Calculated properties

[HSE06 hybrid DFT] NaIn4I5 (space group R-3m, no. 166): computed band gap E_g = 1.97 eV
[rVV10] C6H9N3S2 (space group P21, no. 4), -2.4% biaxial strain in the (001) plane (remark: doubtful: the cell isn't fully relaxed): computed band gap E_g = 1.64 eV
[rev-vdW-DF2] MoTi2S4Se2 (space group P-3m1): computed band gap E_g = 0.00 eV
[HSE06 hybrid DFT] LuPd5Al2 (space group I4/mmm, no. 139), on the lattice of NpPd5Al2: computed band gap E_g = 0.00 eV
[BEEF-vdW] HfPt2Al (space group Fm-3m): computed band gap E_g = 0.00 eV
[RS-DDH] Zn2AlNS2 (space group Cmc21, no. 36): computed band gap E_g = 3.85 eV
[HSE06 hybrid DFT] K2MnGeF6 (space group R-3, no. 148): computed band gap E_g = 4.17 eV
[GW (G₀W₀@PBEsol)] hexagonal close-packed ruthenium, +1.6% biaxial strain in the (0001) plane: computed band gap E_g = 0.00 eV; vs measured: unstrained Ru (P63/mmc): band gap 0 eV (a metal, no gap)
[OFR2] TaAg (space group P4/mmm, no. 123): computed band gap E_g = 0.00 eV
[DFT (PBEsol)] TaAg8 (space group I4/mmm, no. 139), at 2 GPa: computed band gap E_g = 0.00 eV
[r2SCAN meta-GGA] UPt4B (space group P6/mmm), +1.5% biaxial strain in the (11-20) plane, other dimensions held: computed band gap E_g = 0.00 eV
[HSE06 hybrid DFT] CuP2MoSe6 (space group C2, no. 5): computed band gap E_g = 1.16 eV